Simulation summary

* GaGeMn in P4/nmm, no. 129, -1.2% biaxial strain in the (100) plane: r2SCAN+rVV10 net magnetic moment μ 0.94 μB per atom [experiment: unstrained GaGeMn (P4/nmm): net moment = 0.553 μB/atom (at 4.2 K, from the saturation magnetisation)]
* FeNb<sub>2</sub>O<sub>9</sub>Pb<sub>3</sub> in P-3m1, no. 164: PBEsol (remark: doubtful) net magnetic moment μ 0.27 μB per atom
* Fe6ZnGe in P4/mmm, +1.6% biaxial strain in the (001) plane: LDA net magnetic moment μ 1.69 μB per atom
* Fe<sub>3</sub>Mn in Pm-3n, no. 223: PBEsol (remark: doubtful) net magnetic moment μ 1.09 μB per atom
* TiRuAl2 in Fm-3m, on the lattice of TiAgAl2: r²SCAN net magnetic moment μ 0.16 μB per atom
* CoNbSi<sub>2</sub>Ti in I-4m2, no. 119: TM net magnetic moment μ 0.40 μB per atom
* NiPd<sub>2</sub>Ta in P4/mmm, no. 123, -1.2% biaxial strain in the (001) plane: r2SCAN+rVV10 net magnetic moment μ 0.19 μB per atom
* MnCo in Pm-3m, +3.6% biaxial strain in the (110) plane: r2SCAN+SOC net magnetic moment μ 2.06 μB per atom